DFT results

[r2SCAN meta-GGA] YRu2Sb2 (I4/mmm): DOS within ~0.2 eV of E_F = 0.412 states/eV per atom, isotropically averaged Drude plasma energy = 3.774 eV, intraband plasma energy for polarisation parallel to the basal plane = 3.047 eV, c-axis unscreened plasma energy = 4.916 eV, ρ_0λ averaged over transport directions = 19.57 10⁻¹⁶ Ω m², resistivity–mean free path product in the basal plane = 26.47 10⁻¹⁶ Ω m²
[DFT-LDA] Cr6MnCoSn4 (I4mm): mean atomic volume = 13.5 Å³/atom
[rev-vdW-DF2] Ga2TeSe (#160): computed band gap E_g = 0.26 eV; vs observed: GaTe0.5Se0.5 (alloy, monoclinic, C2/m): band gap = 1.8 eV (nanostructure, photoluminescence)
[DFT-LDA] CoAg3C6As6 (P-31m) (remark: doubtful: it relaxed to a cell whose proportions differ from the given one's by over 8%): hole effective mass (harmonic mean over directions) = 1.284 m_0, elastic constant C11 = -25.38 GPa, elastic constant C12 = 67.38 GPa, elastic constant C13 = 25.27 GPa, elastic constant C33 = 62.18 GPa